Computed values

[DFT-r2SCAN] Al2NP [R3m], at a pressure of 5 GPa (remark: without LO-TO splitting): ω_max(Γ) = 687 1/cm
[DFT-r2SCAN] AgInCl4 [I-4]: lowest zone-centre optic mode frequency (negative when imaginary) = 29.62 1/cm, relative permittivity ε_r (electronic contribution, averaged over directions) = 2.887, n_∞ (orientational average) = 1.699, linear birefringence (e-ray index minus o-ray index) = 0.053
[SevenNet-l3i5 (machine-learned potential)] ordered K0.25Rb0.75ClF [Amm2]: E_form = -1.8 eV atom⁻¹
[rVV10] Pb2CdI6 [P-31m], (0001) plane strained biaxially by -1.5%: atomic volume = 40 Å3/atom
[PET-OMAD-S (machine-learned potential)] SrCu2O2 [I41/amd]: atomic volume = 14 Å3/atom
[r2SCAN+rVV10] AuBe5-type ZrNi5 [F-43m]: net magnetic moment μ = 0.3 μB/atom
[PBE0] ordered Mg0.8Zn0.2Se [R-3m]: calculated band gap E_g = 2.6 eV
[r2SCAN+D3(BJ)] Ba2TlIO6 [R3], keeping the Sr2TlIO6 lattice: lowest zone-centre optic mode frequency (negative when imaginary) = -89.21 1/cm, relative permittivity ε_r (electronic contribution, averaged over directions) = 4.614, n_∞ (orientational average) = 2.148
[DFT-PBEsol] InSnBi [F-43m]: crystal density = 7.803 g/cc, mean nearest-neighbour distance = 3.127 Å, cell parameter a = 7.222 Å, average In-site bond length (8 nearest neighbors) = 3.127 Å
[DD-RSH-CAM] ZnF2 [R-3m]: calculated band gap E_g = 10.2 eV; vs observed: ZnF2 (P42/mnm): band gap = 7.0 eV
[DFT-HSE06] SnMn2S6 [P-3m1]: calculated band gap E_g = 0.2 eV
[r2SCANh] RbCs2As [Fm-3m]: calculated minimum direct band gap = 1.800 eV
[PET-OMat-S (machine-learned potential)] ordered Sn0.5Ge0.5O2 [P2_1/c]: ω_max(Γ) of the simulation cell = 670.0 1/cm, mixing energy relative to SnO2 and GeO2 in the Pa-3 structure = -0.223 meV/atom
[DFT-PBEsol] MgZnHg4Se4Te2 [Cm], at a pressure of 8 GPa (remark: doubtful: two programs disagree under PBEsol): calculated band gap E_g = 0.4 eV
[DFT-r2SCAN] ordered Sn0.5Ge0.5 [Pmma], at a pressure of 4 GPa: atomic volume = 27 Å3/atom
[vdW-DF-cx] CuCNSe [R3m]: lowest zone-centre optic mode frequency (negative when imaginary) = 110.5 1/cm
[DFT-HSE06] ordered In0.5Al0.5P [I-42d], (001) plane strained biaxially by -3%: atomic volume = 22 Å3/atom
[DFT-HSE06] LaNaOTe [P4/nmm], keeping the LaNaOSe lattice: calculated minimum direct band gap = 3.263 eV
[DFT-HSE06] K2PI5 [I4mm]: calculated minimum direct band gap = 2.640 eV, hole effective mass (harmonic mean over directions) = 1.503 m₀
[DFT-PBEsol] Cu2AuSbSe4 [I-42m] (remark: doubtful: the cell and its end members may not have kept one structure): mixing energy relative to Cu3SbSe4 and Au3SbSe4 in the I-42m structure = 3.452 meV/atom
[DFT-PBEsol] hexagonal InGaO3 [P63/mmc], -0.75% uniaxial strain along [11-20]: atomic volume = 12 Å3/atom; vs observed: unstrained InGaO3 (P63/mmc): volume = 11.42 Å³/atom (diffraction)
[vdW-DF3-opt1] PtAl7 [Fm-3m] (remark: doubtful): density of states within about 0.2 eV of the Fermi energy = 0.419 states/eV per atom
[HSE06+D3(BJ)] NbSnS2Se2 [P-6m2], at a pressure of 1.5 GPa (remark: without LO-TO splitting): ω_max(Γ) = 386 1/cm
[rev-vdW-DF2] KAgN2S6 [R3m] (remark: doubtful: it relaxed to a cell whose proportions differ from the given one's by over 8%): atomic volume = 21 Å3/atom